| Compound | Symmetry | Case | Method | Volume [Å³ per atom] | observed |
|---|---|---|---|---|---|
| VHfC | Fmmm | - | DFT-HSE06 | 12.2 | - |
| InGeTe2 | R-3m | - | BEEF-vdW | 30.2 | - |
| Zn3Mg2Se4Te | Imm2 | - | SevenNet-0 (machine-learned potential) | 26.1 | - |
| BaTeSeS | Pmm2 | - | HSE12s | 30.0 | - |
| Ta4Ti | R-3m | -3.6% biaxial strain parallel to (0001) | DFT-PBEsol | 16.8 | - |
| Ir3Pt | Cmmm | - | PET-MAD-S 1.6 (machine-learned potential) | 14.5 | - |
| TiBaLi2O4 | I-42m | - | DFT-PBEsol | 13.0 | - |
| ZnCaGe | Cmcm | - | DFT (LDA) | 20.2 | - |
| ilmenite-type sodium niobate | R-3 | - | DFT-r2SCAN | 12.8 | volume = 12.83 Å³/atom (diffraction) |
| MgBaB2O5 | C2 | +0.5% biaxial strain parallel to (100) | r2SCAN+D3(BJ) | 13.0 | - |
| TeSbI | P21/m | - | r2SCAN+D3(BJ) | 37.3 | TeSbI (C2/m): volume = 34.63 Å³/atom (diffraction) |
| Al4AsSbBi2 | P2/m | under 1 GPa pressure | N12 | 21.9 | - |
| SiSn | P63mc | - | DFT (LDA) | 25.9 | - |
| GaAlMn2LaC | P4mm | - | DFT-PBEsol | 14.6 | - |
| InCo3C | Pm-3m | - | DFT-PBEsol | 10.8 | - |
| ZnMg4O5 | R-3m | - | DFT-r2SCAN | 9.4 | - |
| Hg4Cd2Se5S | Cm | - | AM05 | 28.0 | - |
| GaB2NAs2 | P3m1 | under 6 GPa pressure | DFT-HSE06 | 12.5 | - |
| Cu2ZnGeTe4 | I-4 | - | r2SCAN+D3(BJ)-ATM+SOC | 26.8 | - |
| PtAlO4 | Cmmm | - | SevenNet-l3i5 (machine-learned potential) | 10.3 | - |
| NiLuSiN | P4/nmm | - | PET-OMAD-S (machine-learned potential) | 12.8 | - |
| Sn2CdZnO6 | R3 | - | r2SCAN+D3(BJ) | 11.8 | - |
| LiNa3Te2 | P-4m2 | - | DFT-r2SCAN | 29.9 | - |
| K3BiTe4 | I-43m | - | vdW-DF-C09 | 35.7 | - |